Simulation summary

r²SCAN predicts that Fe4 H4 Ti3 Zr1 [#42] (remark: doubtful: the cells may be in different spin or electronic states, so their differences needn't come from the stated change) has a volume of 9.7 Å³ per atom.

MEAM (force field) predicts that Co1 V5 [#65] has a volume of 13.1 Å³ per atom.

PET-OMat-S (machine-learned potential) gives Ca2 Mg1 S3 [#164] a volume of 21.4 Å³ per atom.

MACE-MPA-0+D3(BJ) (machine-learned potential) predicts that Cd1 O6 Te1 Ti1 [#149] has a volume of 12.4 Å³ per atom.

LDA gives AlO [Immm] a volume of 12.3 Å³ per atom.

HSE06 predicts that Ta4RuRh3Ga2Al2 [Imm2] has a volume of 15.0 Å³ per atom.

PBEsol gives In2 Pd2 Sc1 [#164] a volume of 19.4 Å³ per atom.

r²SCAN gives ilmenite CdSnO3 [#148] a volume of 13.1 Å³ per atom.

PBEsol predicts that Al3 Ga1 Mn2 Ni10 [#38] has a volume of 11.3 Å³ per atom.

r2SCAN+D3(BJ)-ATM predicts that MgCd3Sn2O8 [Pm] has a volume of 12.1 Å³ per atom.

PBEsol gives Ag1 Ba2 Hf1 Li1 S5 [#2] a volume of 23.0 Å³ per atom.

HSE06 gives BaIn6Al2 [P4/mmm] a volume of 26.8 Å³ per atom.

PBEsol predicts that Al1 C6 Ga7 [#6] (remark: doubtful: it relaxed to a cell whose proportions differ from the given one's by over 8%) has a volume of 12.1 Å³ per atom.

PET-MAD-S 1.6+D3(BJ) (machine-learned potential) gives Hg2 Mg1 Se2 Te3 Zn2 [#1] a volume of 29.2 Å³ per atom.

PET-OMat-S (machine-learned potential) gives Hf1 La2 Pt4 Sc2 Zr1 [#21] a volume of 23.4 Å³ per atom.

PET-MAD-S 1.6 (machine-learned potential) gives Nb1 Pb2 [#70] a volume of 24.2 Å³ per atom.

PET-OMat-S (machine-learned potential) gives Al3 Co2 Cu1 [#123] a volume of 12.2 Å³ per atom.

PBEsol gives Ge3 S1 Se1 Sn1 Te2 [#1] a volume of 24.7 Å³ per atom.

r2SCAN+D3(BJ) gives As2 Ga5 N2 Sb1 [#160] a volume of 18.7 Å³ per atom.

r²SCAN gives Ce2N2Se [P-3m1] a volume of 18.7 Å³ per atom.

MACE-MPA-0 (machine-learned potential) predicts that Al1 Ge1 Nd1 Si1 [#156] has a volume of 21.5 Å³ per atom.

SOGGA11 predicts that Hg4 Mg1 Se4 Te1 [#44] has a volume of 33.0 Å³ per atom.

HSE06+D3 gives CdSbO2F [P21/m] a volume of 15.6 Å³ per atom.

PBEsol gives rock-salt SrS [#225] a volume of 26.7 Å³ per atom. When it is measured, the volume is 27.14 Å³/atom (diffraction).